## LiLuO₂ (space group P3m1, No. 156)
PBE0 results
calculated direct gap E_g^dir: 6.57 eV
calculated density: 7.10 g/cc

## LuTiSbO₆ (space group P312, No. 149)
DFT-r2SCAN results
average volume per atom: 12.1 Å^3/atom

## NiMn₂F₆ (space group P-31m, No. 162)
DFT-r2SCAN results
calculated density: 4.38 g/cc
E_compound − E_competing phases: 47 meV/atom
cohesive energy: 4.45 eV atom⁻¹

## ScRhS₃ (space group C2/m, No. 12)
DFT-r2SCAN results
calculated density: 4.22 g/cc
E_compound − E_competing phases: 86 meV/atom
cohesive energy: 4.99 eV atom⁻¹

## LiBeAlN2 (space group P21/c)
DFT-r2SCAN results
ΔE_f: -1.21 eV atom⁻¹

## BaMg₂F₆ (space group Fd-3m, No. 227)
DFT-r2SCAN results
calculated density: 4.02 g/cc
E_compound − E_competing phases: 135 meV/atom
cohesive energy: 5.02 eV atom⁻¹

## Nb₅Co₉Ga₃Ge₂ (space group I-4m2, No. 119)
DFT-r2SCAN results
calculated band gap: 0.00 eV

## CsRuCl₆ (space group R-3m, No. 166)
r2SCAN with spin-orbit coupling in second variation results
r2SCAN magnetic anisotropy constant K: 0.14 MJ/m³
E_MAE/magnetic atom (r2SCAN): 0.199 meV
orbital moment m_L of the most magnetic atom calculated with r²SCAN: 0.009 μ_B

## potassium vanadium trioxide (space group C2/m, No. 12), no spin
DFT-r2SCAN results
calculated density: 2.91 g/cc
cohesive energy: 5.31 eV atom⁻¹
measured: KVO3 (orthorhombic, Pbcm): density 2.848 g/cm³ (calculated from measured cell, X-ray density)

## Na2CdO2 (space group Cc)
DFT-r2SCAN results
calculated density: 4.28 g/cc
E_compound − E_competing phases: 17 meV/atom
cohesive energy: 3.11 eV atom⁻¹

## nickel(II) perrhenate (space group C2/m, No. 12)
r2SCAN+rVV10 results
J_s: 0.15 T
ferromagnetic stabilization energy relative to the lowest competing magnetic order: 3 meV per magnetic atom

## pyrite copper disulphide
r2SCAN+rVV10 results
average volume per atom: 15.9 Å^3/atom
measured: volume 16.17 Å³/atom (diffraction)

## Ce₂Re₃Si₅ (space group P4/mnc, No. 128)
DFT-r2SCAN results
calculated density: 9.58 g/cc
E_compound − E_competing phases: -38 meV/atom
cohesive energy: 6.01 eV atom⁻¹
total density of states (TDOS) at E_F: 0.72 per eV per atom

## Y2Ti2O5S2 (space group I4/mmm)
DFT-PBE results
ΔE_f: -2.91 eV atom⁻¹

## BaCdS₂ (space group Pnma, No. 62)
DFT-PBE results
calculated density: 4.69 g/cc
E_compound − E_competing phases: 20 meV/atom
cohesive energy: 3.57 eV atom⁻¹

## orthorhombic zinc tin nitride (space group Pna2₁, No. 33)
DFT-r2SCAN results
calculated density: 6.52 g/cc
E_compound − E_competing phases: -69 meV/atom
cohesive energy: 3.64 eV atom⁻¹

## sodium hexachlorotantalate (space group P4₂/m, No. 84)
r2SCAN+rVV10 results
calculated density: 3.36 g/cc
E_compound − E_competing phases: 12 meV/atom
cohesive energy: 3.95 eV atom⁻¹

## Ru₂VIn (space group Fm-3m, No. 225)
DFT-r2SCAN results
elastic shear modulus: 101 GPa
modulus of elasticity in tension: 265 GPa

## LiGaO2 (space group Pna21)
r2SCANh results
magnetic moment: 0.00 μ_B/atom

## KMo₂F₇ (space group C2, No. 5)
DFT-r2SCAN results
ΔE_f: -2.66 eV atom⁻¹

## CoPt₃ (space group Pm-3m, No. 221)
DFT-PBE results
calculated density: 18.23 g/cc
E_compound − E_competing phases: -16 meV/atom
cohesive energy: 5.47 eV atom⁻¹
total density of states (TDOS) at E_F: 1.34 per eV per atom

## RbK2GaBi2 (space group Ibam)
DFT-HSE06 results
calculated direct gap E_g^dir: 0.45 eV

## Ta₂As (space group Pnma, No. 62)
DFT-r2SCAN results
bulk modulus: 206 GPa

## Li₂Hg₃Cd₆S₉ (space group P1, No. 1)
DFT-r2SCAN results
calculated direct gap E_g^dir: 1.33 eV

## Sr₃Ge₂O₇ (space group I4/mmm, No. 139)
DFT-PBE results
elastic shear modulus: 83.6 GPa
modulus of elasticity in tension: 207 GPa

## thallic bromide (space group I4₁32, No. 214)
r2SCAN+rVV10 results
magnetic moment: 0.00 μ_B/atom

## MgIBr (space group I4₁22, No. 98)
DFT-r2SCAN results
magnetic moment: 0.00 μ_B/atom

## CsTi₂ICl₄ (space group C2/m, No. 12)
r2SCAN+rVV10 results
calculated density: 3.55 g/cc
E_compound − E_competing phases: 83 meV/atom
cohesive energy: 3.95 eV atom⁻¹

## RbErZnO3 (space group P63/mmc)
DFT-r2SCAN results
ΔE_f: -2.46 eV atom⁻¹

## CsAu2Sb (space group P6222)
DFT-HSE06 results
magnetic moment: 0.00 μ_B/atom

## La₂CuTiO₆ (space group P2₁/c, No. 14)
r2SCAN+U results
calculated density: 6.54 g/cc
E_compound − E_competing phases: 13 meV/atom

## MnIn₂SnP₄ (space group I-4, No. 82)
DFT-r2SCAN results
magnetic moment: 0.00 μ_B/atom